| Formula | Symmetry | Case | Method | Remark | Result | observed |
|---|---|---|---|---|---|---|
| KRhF6 | R-3, rhombohedral | at 20 GPa | HSE06 | - | largest local magnetic moment (spin contribution) 1.152 μB | - |
| CuCl3 | C2/m, monoclinic | -3.6% uniaxial strain along [001] | EV93 | - | largest local magnetic moment (spin contribution) 0.722 μB | - |
| NaFeO6Cl | P312, trigonal | - | PBEsol+SOC | - | largest local magnetic moment (spin contribution) 1.609 μB; magnitude of the largest atomic orbital magnetic moment 0.006 μB | - |
| MgMn2Se2Te | Imm2, orthorhombic | - | PBEsol+SOC | not the ground state | largest local magnetic moment (spin contribution) 4.341 μB; magnitude of the largest atomic orbital magnetic moment 0.014 μB | - |
| BiCrO3 (bismuth chromite) | R3c, rhombohedral | - | PBEsol | - | largest local magnetic moment (spin contribution) 2.363 μB | BiCrO3 (C2/c): ordered moment = 2.55 μB (for Cr, by neutron diffraction) |
| CsErS2 | R-3m | - | r2SCAN | - | largest local magnetic moment (spin contribution) 2.795 μB | - |
| LaMnSbO6 | P312 | - | mBJ | - | largest local magnetic moment (spin contribution) 2.565 μB | - |
| Cs2SrMnBr6 | P-3m1 | - | r²SCANh | - | largest local magnetic moment (spin contribution) 4.561 μB | - |
| VIn3O4Cl4 | Fmm2, orthorhombic | - | rev-vdW-DF2+U | - | largest local magnetic moment (spin contribution) 1.907 μB | - |
| Ba2RuInO6 | Fm-3m, cubic | +1.5% biaxial strain in the (111) plane | r2SCAN | not the ground state | largest local magnetic moment (spin contribution) 1.769 μB; E(ε) − E(0) 5.529 meV per atom; half-trace of the in-plane stress tensor (compression negative) 4.185 GPa | - |
| NaFeTiS4 | Cm, monoclinic | at 2.5 GPa | HISS | - | largest local magnetic moment (spin contribution) 1.220 μB | - |
| LiSrCuF6 | P312 | +1.5% uniaxial strain along [1-100] | r2SCAN | - | largest local magnetic moment (spin contribution) 1.237 μB; E(ε) − E(0) 0.498 meV per atom; uniaxial normal stress (compression negative) 0.814 GPa | - |
| GdGa3O6 | R3, rhombohedral | - | RS-DDH | - | largest local magnetic moment (spin contribution) 6.842 μB | - |
| BaFeAsO6 | P312, trigonal | - | HSE06 | not the ground state | largest local magnetic moment (spin contribution) 2.726 μB | - |
| NbFeP | F-43m, cubic | on the lattice of NbFeAs | LDA | - | largest local magnetic moment (spin contribution) 0.000 μB | - |
| Cs2MnF2Cl4 | I4/mmm, tetragonal | - | PBEsol | - | largest local magnetic moment (spin contribution) 2.521 μB | - |